Calculated properties

When orthorhombic ordered Si₀.₅Ge₀.₅ in No. 51 (pressure: 2 GPa) is calculated with PBEsol on HSE06 bands + spin-orbit coupling (remark: doubtful), the electron mobility at 300 K (mean over directions) is 686.1 cm²/(V s) and the hole mobility at 300 K (mean over directions) is 2730 cm²/(V s).
When tetragonal ordered Cd₀.₅Zn₀.₅S in No. 115 is calculated with PBEsol on HSE06 bands + spin-orbit coupling, the electron mobility at 300 K (mean over directions) is 409.4 cm²/(V s), the electron mobility at 300 K (in the basal plane) is 409.4 cm²/(V s), the electron mobility at 300 K (along c) is 409.2 cm²/(V s), the hole mobility at 300 K (mean over directions) is 42.68 cm²/(V s), the hole mobility at 300 K (in the basal plane) is 44.00 cm²/(V s) and the hole mobility at 300 K (along c) is 40.02 cm²/(V s).
We ran PBEsol on HSE06 bands + spin-orbit coupling on wurtzite InN in No. 186 (shear strain of +3% between the [1-100] and [0001] directions) (remark: doubtful: the differences between the cells may be largely numerical noise or rounding) and found that its electron mobility at 300 K (mean over directions) is 5545 cm²/(V s). Experimentally, unstrained InN (wurtzite, P63mc) has an electron mobility of 3200 cm²/(V s).
When trigonal magnesium tin telluride MgSnTe₂ in No. 156 is calculated with PBEsol on HSE06 bands + spin-orbit coupling, the electron mobility at 300 K (mean over directions) is 66.00 cm²/(V s), the electron mobility at 300 K (in the basal plane) is 95.58 cm²/(V s), the electron mobility at 300 K (along c) is 6.853 cm²/(V s), the hole mobility at 300 K (mean over directions) is 48.25 cm²/(V s), the hole mobility at 300 K (in the basal plane) is 48.85 cm²/(V s) and the hole mobility at 300 K (along c) is 47.05 cm²/(V s).
When trigonal Al₂BP₂As in No. 156 is calculated with PBEsol on HSE06 bands + spin-orbit coupling, the electron mobility at 300 K (mean over directions) is 473.9 cm²/(V s), the electron mobility at 300 K (in the basal plane) is 428.1 cm²/(V s), the electron mobility at 300 K (along c) is 565.5 cm²/(V s), the electron mobility at 300 K (in the strained plane, on average) is 428.1 cm²/(V s), the electron mobility at 300 K (normal to the strained plane) is 565.5 cm²/(V s) and the hole mobility at 300 K (mean over directions) is 279.9 cm²/(V s).
When tetragonal GaAl₂P₂As in No. 119 is calculated with PBEsol on HSE06 bands + spin-orbit coupling, the electron mobility at 300 K (mean over directions) is 391.1 cm²/(V s), the electron mobility at 300 K (in the basal plane) is 393.5 cm²/(V s), the electron mobility at 300 K (along c) is 386.5 cm²/(V s), the electron mobility at 300 K (in the strained plane, on average) is 393.5 cm²/(V s), the electron mobility at 300 K (normal to the strained plane) is 386.5 cm²/(V s) and the hole mobility at 300 K (mean over directions) is 181.6 cm²/(V s).
We ran PBEsol on HSE06 bands + spin-orbit coupling on orthorhombic ordered Mg₀.₅Zn₀.₅S in No. 26 and found that its electron mobility at 300 K (mean over directions) is 280.3 cm²/(V s) and its hole mobility at 300 K (mean over directions) is 16.56 cm²/(V s).
When monoclinic ordered Sc₀.₇₅Al₀.₂₅N in No. 12 (+1.5% isotropic strain within the (001) plane) is calculated with PBEsol on HSE06 bands + spin-orbit coupling, the electron mobility at 300 K (mean over directions) is 502.5 cm²/(V s), the electron mobility at 300 K (in the strained plane, on average) is 634.0 cm²/(V s), the electron mobility at 300 K (normal to the strained plane) is 239.6 cm²/(V s), the hole mobility at 300 K (mean over directions) is 293.7 cm²/(V s), the hole mobility at 300 K (in the strained plane, on average) is 220.8 cm²/(V s) and the hole mobility at 300 K (normal to the strained plane) is 439.4 cm²/(V s).
When trigonal AlSi₂HS in No. 156 is calculated with PBEsol on HSE06 bands + spin-orbit coupling (remark: doubtful), the electron mobility at 300 K (mean over directions) is 50.57 cm²/(V s) and the electron mobility at 300 K (in the basal plane) is 68.16 cm²/(V s).
When tetragonal ordered Ga₀.₅Al₀.₅N in No. 123 is calculated with PBEsol on HSE06 bands + spin-orbit coupling, the electron mobility at 300 K (mean over directions) is 1012 cm²/(V s), the electron mobility at 300 K (in the basal plane) is 921.5 cm²/(V s), the electron mobility at 300 K (along c) is 1194 cm²/(V s), the electron mobility at 300 K (in the strained plane, on average) is 1058 cm²/(V s) and the electron mobility at 300 K (normal to the strained plane) is 921.5 cm²/(V s). In experiments on Ga0.5Al0.5N (alloy, P63mc), the electron mobility is 33.6 cm²/(V s) (film, doped, 1.4e+18 carriers per cm³, 295 K, Hall mobility, van der Pauw Hall effect) and the electron mobility is 74 cm²/(V s) (film, 4.4e+18 carriers per cm³, n-type, Si-In co-doped).
When rhombohedral HAlO₂ in No. 160 is calculated with PBEsol on HSE06 bands + spin-orbit coupling, the electron mobility at 300 K (mean over directions) is 108.0 cm²/(V s), the electron mobility at 300 K (in the basal plane) is 122.3 cm²/(V s) and the electron mobility at 300 K (along c) is 79.37 cm²/(V s).
We ran PBEsol on HSE06 bands + spin-orbit coupling on tetragonal strontium sulfide SrS₂ in No. 140 and found that its electron mobility at 300 K (mean over directions) is 28.09 cm²/(V s), its electron mobility at 300 K (in the basal plane) is 35.78 cm²/(V s), its electron mobility at 300 K (along c) is 12.71 cm²/(V s), its hole mobility at 300 K (mean over directions) is 39.38 cm²/(V s), its hole mobility at 300 K (in the basal plane) is 51.77 cm²/(V s) and its hole mobility at 300 K (along c) is 14.60 cm²/(V s).
We ran PBEsol on HSE06 bands + spin-orbit coupling on wurtzite CdS in No. 186 (+1.5% isotropic strain within the (0001) plane) and found that its electron mobility at 300 K (mean over directions) is 364.9 cm²/(V s), its electron mobility at 300 K (in the strained plane, on average) is 373.8 cm²/(V s), its electron mobility at 300 K (normal to the strained plane) is 347.0 cm²/(V s), its hole mobility at 300 K (mean over directions) is 27.03 cm²/(V s), its hole mobility at 300 K (in the strained plane, on average) is 20.45 cm²/(V s) and its hole mobility at 300 K (normal to the strained plane) is 40.18 cm²/(V s). Experimentally, unstrained CdS (P63mc) has a hole mobility of 0.005 m²/(V s) (300 K, pure). Experimentally, unstrained CdS (wurtzite, P63mc) has an electron mobility of 340 cm²/(V s).
When BaCa2S3 in P-3m1 is calculated with PBEsol on HSE06 bands + spin-orbit coupling, the electron mobility at 300 K (mean over directions) is 51.30 cm²/(V s), the electron mobility at 300 K (in the basal plane) is 52.66 cm²/(V s) and the electron mobility at 300 K (along c) is 48.58 cm²/(V s).
We ran PBEsol on HSE06 bands + spin-orbit coupling on zincblende BeSe (-1.6% isotropic strain within the (110) plane) and found that its electron mobility at 300 K (mean over directions) is 625.1 cm²/(V s), its electron mobility at 300 K (in the strained plane, on average) is 512.8 cm²/(V s), its electron mobility at 300 K (normal to the strained plane) is 849.7 cm²/(V s), its hole mobility at 300 K (mean over directions) is 387.3 cm²/(V s), its hole mobility at 300 K (in the strained plane, on average) is 487.8 cm²/(V s) and its hole mobility at 300 K (normal to the strained plane) is 186.2 cm²/(V s).
When tetragonal BaCa₂PBi in No. 99 is calculated with PBEsol on HSE06 bands + spin-orbit coupling, the electron mobility at 300 K (mean over directions) is 187.0 cm²/(V s), the electron mobility at 300 K (in the basal plane) is 201.7 cm²/(V s), the electron mobility at 300 K (along c) is 157.5 cm²/(V s), the hole mobility at 300 K (mean over directions) is 21.79 cm²/(V s), the hole mobility at 300 K (in the basal plane) is 30.92 cm²/(V s) and the hole mobility at 300 K (along c) is 3.516 cm²/(V s).
We ran PBEsol on HSE06 bands + spin-orbit coupling on zinc-blende CdSe in F-43m (+2% uniaxial strain along [110]) and found that its electron mobility at 300 K (mean over directions) is 761.3 cm²/(V s), its electron mobility at 300 K (along the stress) is 765.3 cm²/(V s), its electron mobility at 300 K (across the stress, on average) is 759.3 cm²/(V s), its hole mobility at 300 K (mean over directions) is 52.75 cm²/(V s), its hole mobility at 300 K (along the stress) is 38.14 cm²/(V s) and its hole mobility at 300 K (across the stress, on average) is 60.06 cm²/(V s). Measurements on unstrained CdSe (zincblende, F-43m) find a hole mobility of 10 cm²/(V s) (intrinsic). Measurements on unstrained CdSe (β, F-43m) find an electron mobility of 500 cm²/(V s) (single crystal, 300 K, largest measured, nearly pure).
We ran PBEsol on HSE06 bands + spin-orbit coupling on orthorhombic ordered Ge₀.₁₂₅Si₀.₈₇₅ in No. 25 (+2% axial strain in the [001] direction) (remark: doubtful) and found that its electron mobility at 300 K (mean over directions) is 705.9 cm²/(V s), its electron mobility at 300 K (along the stress) is 1068 cm²/(V s), its electron mobility at 300 K (across the stress, on average) is 525.0 cm²/(V s), its hole mobility at 300 K (mean over directions) is 1721 cm²/(V s), its hole mobility at 300 K (along the stress) is 1649 cm²/(V s) and its hole mobility at 300 K (across the stress, on average) is 1757 cm²/(V s).
We ran PBEsol on HSE06 bands + spin-orbit coupling on rock-salt CaTe in Fm-3m (+1.5% biaxial strain in the (110) plane) and found that its electron mobility at 300 K (mean over directions) is 74.44 cm²/(V s), its electron mobility at 300 K (in the strained plane, on average) is 74.13 cm²/(V s), its electron mobility at 300 K (normal to the strained plane) is 75.06 cm²/(V s), its hole mobility at 300 K (mean over directions) is 68.28 cm²/(V s), its hole mobility at 300 K (in the strained plane, on average) is 56.87 cm²/(V s) and its hole mobility at 300 K (normal to the strained plane) is 91.10 cm²/(V s).
We ran PBEsol on HSE06 bands + spin-orbit coupling on tetragonal ordered Mg₀.₅Zn₀.₅Se in No. 115 and found that its electron mobility at 300 K (mean over directions) is 440.9 cm²/(V s), its electron mobility at 300 K (in the basal plane) is 441.7 cm²/(V s), its electron mobility at 300 K (along c) is 439.3 cm²/(V s), its electron mobility at 300 K (in the strained plane, on average) is 441.7 cm²/(V s), its electron mobility at 300 K (normal to the strained plane) is 439.3 cm²/(V s) and its hole mobility at 300 K (mean over directions) is 30.24 cm²/(V s).
We ran PBEsol on HSE06 bands + spin-orbit coupling on wurtzite GaN in P63mc (-1% biaxial strain in the (10-10) plane) and found that its electron mobility at 300 K (mean over directions) is 1666 cm²/(V s), its electron mobility at 300 K (in the strained plane, on average) is 1611 cm²/(V s), its electron mobility at 300 K (normal to the strained plane) is 1776 cm²/(V s), its hole mobility at 300 K (mean over directions) is 89.35 cm²/(V s), its hole mobility at 300 K (in the strained plane, on average) is 108.2 cm²/(V s) and its hole mobility at 300 K (normal to the strained plane) is 51.68 cm²/(V s). In the lab, unstrained GaN (hexagonal, P63mc) shows a hole mobility of 10 cm²/(V s) (300 K). In the lab, unstrained GaN (wurtzite, P63mc) shows an electron mobility of 1200 cm²/(V s) (bulk).
When rhombohedral SiP in No. 160 (pressure: 2 GPa) is calculated with PBEsol on HSE06 bands + spin-orbit coupling, the electron mobility at 300 K (mean over directions) is 607.3 cm²/(V s), the electron mobility at 300 K (in the basal plane) is 702.1 cm²/(V s), the electron mobility at 300 K (along c) is 417.7 cm²/(V s) and the hole mobility at 300 K (in the basal plane) is 243.3 cm²/(V s).
When GeSiN2O in Cm (+0.5% biaxial strain in the (001) plane) is calculated with PBEsol on HSE06 bands + spin-orbit coupling, the electron mobility at 300 K (mean over directions) is 202.2 cm²/(V s), the electron mobility at 300 K (in the strained plane, on average) is 191.9 cm²/(V s) and the electron mobility at 300 K (normal to the strained plane) is 222.8 cm²/(V s).
When SnSiO4 in Cmmm is calculated with PBEsol on HSE06 bands + spin-orbit coupling, the electron mobility at 300 K (mean over directions) is 321.1 cm²/(V s), the electron mobility at 300 K (in the strained plane, on average) is 347.5 cm²/(V s) and the electron mobility at 300 K (normal to the strained plane) is 268.5 cm²/(V s).
We ran PBEsol on HSE06 bands + spin-orbit coupling on trigonal scandium silver telluride ScAgTe₂ in No. 156 and found that its electron mobility at 300 K (mean over directions) is 32.43 cm²/(V s), its electron mobility at 300 K (in the basal plane) is 32.86 cm²/(V s), its electron mobility at 300 K (along c) is 31.56 cm²/(V s), its hole mobility at 300 K (mean over directions) is 240.3 cm²/(V s), its hole mobility at 300 K (in the basal plane) is 287.9 cm²/(V s) and its hole mobility at 300 K (along c) is 145.3 cm²/(V s).
When tetragonal ordered Mg₀.₅Zn₀.₅O in No. 115 (-4.5% isotropic strain within the (001) plane) is calculated with PBEsol on HSE06 bands + spin-orbit coupling, the electron mobility at 300 K (mean over directions) is 175.2 cm²/(V s), the electron mobility at 300 K (in the strained plane, on average) is 176.1 cm²/(V s) and the electron mobility at 300 K (normal to the strained plane) is 173.4 cm²/(V s).
When half-Heusler HfIrSb in No. 216 is calculated with PBEsol on HSE06 bands + spin-orbit coupling, the electron mobility at 300 K (mean over directions) is 428.6 cm²/(V s) and the hole mobility at 300 K (mean over directions) is 199.1 cm²/(V s).
We ran PBEsol on HSE06 bands + spin-orbit coupling on trigonal CsNaPH in No. 156 and found that its electron mobility at 300 K (mean over directions) is 61.54 cm²/(V s), its electron mobility at 300 K (in the basal plane) is 73.07 cm²/(V s) and its electron mobility at 300 K (along c) is 38.48 cm²/(V s).
When SiTe2 in I-42d is calculated with PBEsol on HSE06 bands + spin-orbit coupling, the electron mobility at 300 K (mean over directions) is 74.17 cm²/(V s), the electron mobility at 300 K (in the basal plane) is 67.69 cm²/(V s), the electron mobility at 300 K (along c) is 87.13 cm²/(V s), the hole mobility at 300 K (mean over directions) is 180.5 cm²/(V s), the hole mobility at 300 K (in the basal plane) is 157.5 cm²/(V s) and the hole mobility at 300 K (along c) is 226.6 cm²/(V s).
We ran PBEsol on HSE06 bands + spin-orbit coupling on trigonal Y₂O₂Se in No. 164 (+2.4% isotropic strain within the (0001) plane) and found that its electron mobility at 300 K (mean over directions) is 40.43 cm²/(V s), its electron mobility at 300 K (in the strained plane, on average) is 42.16 cm²/(V s) and its electron mobility at 300 K (normal to the strained plane) is 36.97 cm²/(V s).
When trigonal ordered In₀.₅Al₀.₅N in No. 156 (pressure: 5 GPa) is calculated with PBEsol on HSE06 bands + spin-orbit coupling, the electron mobility at 300 K (mean over directions) is 875.2 cm²/(V s), the electron mobility at 300 K (in the basal plane) is 851.1 cm²/(V s), the electron mobility at 300 K (along c) is 923.3 cm²/(V s), the hole mobility at 300 K (mean over directions) is 37.55 cm²/(V s), the hole mobility at 300 K (in the basal plane) is 48.00 cm²/(V s) and the hole mobility at 300 K (along c) is 16.64 cm²/(V s).
When tetragonal ordered ZnGe₀.₅Si₀.₅N₂ in No. 121 (-2% axial strain in the [001] direction) is calculated with PBEsol on HSE06 bands + spin-orbit coupling, the electron mobility at 300 K (mean over directions) is 802.4 cm²/(V s), the electron mobility at 300 K (along the stress) is 626.9 cm²/(V s), the electron mobility at 300 K (across the stress, on average) is 890.2 cm²/(V s), the hole mobility at 300 K (mean over directions) is 31.72 cm²/(V s), the hole mobility at 300 K (along the stress) is 11.68 cm²/(V s) and the hole mobility at 300 K (across the stress, on average) is 41.74 cm²/(V s).